Simulation summary

Within SevenNet-l3i5 (machine-learned potential), cubic yttria (space group Ia-3, no. 206) is found to have a lowest zone-center optical phonon frequency (negative if imaginary) of 104.4 cm-1.

Au2TiYGe2 (space group P3m1, no. 156) was studied in DFT-PBEsol, where its compression modulus equals 112 GPa.

Sn2Sb2Te5 (space group Cm, no. 8) was studied in BEEF-vdW, where its heat of formation equals -0.16 eV atom⁻¹.

Within PET-OMat-S (machine-learned potential), BaAuPb3 (space group I4mm) (remark: doubtful: it relaxed to a cell whose proportions differ from the given one's by over 8%) is found to have a compression modulus of 37 GPa.

AgPt3 (space group Cmmm, no. 65) was studied in DFT (r2SCAN), where its cell volume per atom equals 15.6 Å³/atom. Experimentally, AgPt3 (Pm-3m) has a volume of 14.83 Å³/atom (diffraction).

GaCu2Ag4 (space group I4/mmm, no. 139) was studied in hybrid DFT (HSE06), where its theoretical E_gap equals 0.00 eV.

Cd3Mg2Te5 (space group R3m, no. 160) was studied in DFT (r2SCAN) (remark: without LO-TO splitting), where its highest optical phonon frequency at Γ equals 274 cm-1.

copper metasilicate (space group Pmma, no. 51) (-1% biaxial strain in the (001) plane) was studied in SevenNet-0+D3(BJ) (machine-learned potential) (remark: not the ground state), where its strain energy per atom equals 1.027 meV per atom and its average in-plane stress (σxx + σyy)/2 (tensile > 0) equals -1.454 GPa.

PbNi5 (space group R32, no. 155) was studied in MACE-MPA-0 (machine-learned potential), where its G_Hill equals 48.25 GPa, its VRH Young's modulus equals 131.0 GPa, its elastic stiffness coefficient c11 equals 223.6 GPa, its elastic stiffness coefficient c12 equals 133.7 GPa, its elastic stiffness coefficient c13 equals 104.8 GPa and its elastic stiffness coefficient c33 equals 245.6 GPa.

TiSeTe (space group C2/m, no. 12) was studied in r²SCAN+rVV10, where its heat of formation equals -1.08 eV atom⁻¹.

Hf4O (space group Pm-3m, no. 221) was studied in hybrid DFT (HSE06), where its lowest zone-center optical phonon frequency (negative if imaginary) equals 97.43 cm-1.

Al5Cu (space group P-62m, no. 189) was studied in MS1, where its cell volume per atom equals 15.5 Å³/atom.

Within r²SCAN+D3(BJ), SnKFI2 (space group P21/m, no. 11) is found to have an a-axis lattice constant of 8.264 Å, a b-axis length of 4.488 Å, a c-axis lattice parameter of 9.170 Å, a density ρ of 4.501 g/cm³, a ⟨dNN⟩ of 2.641 Å and a β (conventional cell) of 110.9 °.

Within MS2, GaZr3 (space group Pm-3n, no. 223) is found to have a density of states N(E) averaged over approximately EF ± 0.2 eV of 1.082 states/eV per atom.

Within DFT (r2SCAN), hawleyite (cadmium sulphide) (+2% biaxial strain in the (111) plane) is found to have a strain energy per atom of 5.729 meV per atom and an average in-plane stress (σxx + σyy)/2 (tensile > 0) of 1.944 GPa.

Sr9P5N (space group Cm, no. 8) was studied in PET-OMat-S (machine-learned potential), where its cell volume per atom equals 31.1 Å³/atom.

Within optB88-vdW, Ta2HfCN2 (space group I4mm, no. 107) is found to have a heat of formation of -1.24 eV atom⁻¹.

ScAl3N4 (space group Amm2) (at 20 GPa) was studied in rev-vdW-DF2, where its theoretical Eg (direct) equals 3.301 eV.

GaInScMg (space group Pmmm, no. 47) was studied in DFT (r2SCAN), where its EPC constant λ equals 0.210 and its mean free path of electrons at room temperature equals 17.48 nm.

CdMgS2 (space group P3m1, no. 156) (-2% uniaxial strain along [1-100]) was studied in DFT (r2SCAN), where its strain energy per atom equals 1.631 meV per atom and its uniaxial tensile stress (negative in compression) equals -1.012 GPa.

CuInAl3GaO8 (space group R3m) was studied in hybrid DFT (HSE06) (remark: doubtful: it includes the strain energy of another functional's geometry), where its heat of formation equals -2.35 eV atom⁻¹.

Within DFT-PBEsol, ZrCrCN (space group R3m, no. 160) (remark: not the ground state) is found to have a polycrystalline P-wave velocity of 8.108 km/s, a S-wave velocity of the polycrystalline material of 4.846 km/s and an elastic Debye temperature θD of 731.7 K.

NaInGeO4 (space group I-4) was studied in DFT (LDA), where its theoretical E_gap equals 2.36 eV.

PbRhNb (space group F-43m, no. 216) was studied in DFT (r2SCAN), where its cell volume per atom equals 20.4 Å³/atom.